compound & space group & case & method & result & experimental value \\
\hline
ordered Hg$_{0.5}$Zn$_{0.5}$S & P3m1 & -1% equibiaxial strain in (10$\bar{1}$0) & PET-OMAD-S+D3(BJ) (machine-learned potential) & minimum optical phonon frequency ω$_{min}$ at the Γ point (imaginary modes negative) 33.45 cm^-1 & - \\
Mo3ReS8 & Pmm2 & -2% biaxial strain in the (010) plane & rev-vdW-DF2 & N(E) within ~0.4 eV of E$_{F}$ 0.232 states/eV per atom; E$_{strained}$ − E$_{unstrained}$ 10.73 meV per atom; direction-averaged in-plane stress σ$_{ip}$ (positive for tension) -4.885 GPa & - \\
YNbO$_{4}$ & P2/c & input structure in space group P2/c & PBE0@PBE & calculated band-gap energy 6.09 eV & YNbO4 (C2/c): band gap = 4.1 eV \\
orthorhombic perovskite KNbO$_{3}$ & - & [100] axis strained uniaxially by -2% & DFT (PBE) & maximum distance from O to its first-shell neighbors 1.977 Å; average transverse strain 1.031 % & - \\
KTiOSe & Pmm2 & -0.75% equibiaxial strain in (100) & DFT (PBE) & net spin moment 0.25 Bohr magnetons per atom & - \\
CaZn$_{2}$BiSb & Pmmm & - & DFT (PBEsol) & V/N 28.1 Å³/atom & - \\
ordered Mg$_{0.5}$Zn$_{0.5}$Cu$_{3}$ & P4/mmm & - & PET-OMAD-S (machine-learned potential) & minimum optical phonon frequency ω$_{min}$ at the Γ point (imaginary modes negative) 121.9 cm^-1 & - \\
CuBr$_{2}$ & P$\bar{3}$m1 & - & HSE06 hybrid DFT & net spin moment 0.33 Bohr magnetons per atom & - \\
ordered Zr$_{0.5}$Hf$_{0.5}$O$_{2}$ & P$\bar{4}$m2 & +2% equibiaxial strain in (001) & HSE06@PBE & calculated band-gap energy 5.87 eV & - \\
GaBNP & P-6m2 & - & optB88-vdW & V/N 15.6 Å³/atom & - \\
ordered Ta$_{0.5}$Nb$_{0.5}$N & P$\bar{6}$m2 & P$\bar{6}$m2 atomic arrangement with 25% mixed pairs & DFT (PBEsol) & N(E) within ~0.4 eV of E$_{F}$ 0.095 states/eV per atom & - \\
ordered CoGe$_{0.25}$Si$_{0.75}$ & R3 & -1% equibiaxial strain in (0001) & r2SCAN meta-GGA & unit-cell edge length a 6.191 Å; c 7.775 Å; mass per unit volume 7.577 g/cc; avg. NN distance r$_{NN}$ 2.300 Å; shortest bond length from Co to its first coordination sphere 2.286 Å; maximum distance from Co to its first-shell neighbors 2.753 Å & - \\
ZrPCl & P$\bar{4}$m2 & - & HSE06 hybrid DFT & calculated band-gap energy 1.30 eV & - \\
BaCd$_{2}$P$_{2}$ & P$\bar{3}$m1 & - & DFT (PBE) & calculated band-gap energy 0.75 eV & band gap = 1.46 eV (powder, photoluminescence) \\
glaserite-type Na$_{3}$FeP$_{2}$O$_{8}$ & - & - & PBE+U & unit-cell edge length a 9.201 Å; b-axis length 5.084 Å; c 14.07 Å; angle between the a and c axes of the conventional cell 92.00 ° & a = 9.071, b = 5.032, c = 13.868 Å (monoclinic, powder, 300 K, diffraction, on the paper's own axes) \\
orthorhombic SmFe2S4 & Cccm & - & DFT (PBE) & V/N 20.0 Å³/atom & - \\